Calculated properties

SevenNet-0 (machine-learned potential) predicts that D0a TaNi3 (+0.5% uniaxial strain along [001]) has an atomic volume of 12.3 A^3/atom. As measured, unstrained TaNi3 (Pmmn) has a volume of 12.22 Å³/atom (diffraction).
DFT (PBE) gives tetragonal AlSn2VO8 [I-4] an atomic volume of 10.7 A^3/atom.